How well do first-principles methods describe 2H epsilon-GaSe?

### Volume
| source | value | notes |
|---|---|---|
| r2SCAN+D4 | 24.65 Å³/atom | calculated |
| DFT (r2SCAN) | 25.7 Å³/atom | calculated |
| DFT-LDA | 23.5 Å³/atom | calculated |
| PBE+D3 | 25.25 Å³/atom | calculated |
| PET-MAD-S 1.6+D3(BJ) (machine-learned potential) | 24.38 Å³/atom | calculated |
| vdW-DF-cx | 24.46 Å³/atom | calculated |
| optB86b-vdW | 24.9 Å³/atom | calculated |
| CHGNet 0.3.0+D3(BJ) (machine-learned potential) | 23.79 Å³/atom | calculated |
| r2SCAN+rVV10 | 24.52 Å³/atom | calculated |
| r2SCAN+D3(BJ) | 24.54 Å³/atom | calculated |
| DFT (PBE) | 28.78 Å³/atom | calculated |
| hybrid DFT (HSE06) | 27.42 Å³/atom | calculated |
| vdW-DF3-opt2 | 24.75 Å³/atom | calculated |
| PET-OMat-S+D3(BJ) (machine-learned potential) | 24.48 Å³/atom | calculated |
| measured | 24.14 Å³/atom | diffraction |

### Highest zone-center phonon (calculated without LO-TO splitting)
| source | value | notes |
|---|---|---|
| CHGNet 0.3.0+D3(BJ) (machine-learned potential) | 202.2 cm⁻¹ | calculated |
| PBE+D4 | 334.9 cm⁻¹ | calculated |
| PET-OMat-S+D3(BJ) (machine-learned potential) | 299.7 cm⁻¹ | calculated |
| r2SCAN+rVV10 | 310 cm⁻¹ | calculated |
| PBE+D3(BJ) | 302.8 cm⁻¹ | calculated |
| measured | 307.8 cm⁻¹ | ε, single crystal, 298 K, A1', highest Raman-active mode, Raman scattering |

### Electronic dielectric constant
| source | value | notes |
|---|---|---|
| r2SCAN+rVV10 shifted to the HSE06 gap | 7.16 | calculated |
| r2SCAN with independent particles and HSE06's gap | 7.38 | calculated |
| hybrid DFT (HSE06) | 6.66 | calculated |
| DFT (r2SCAN) | 6.86 | calculated |
| r2SCAN+rVV10 and r2SCAN | 6.86 | calculated |
| r2SCAN and r2SCAN+rVV10 | 6.86 | calculated |
| measured | 7.45 | in the basal plane, infrared channel spectra |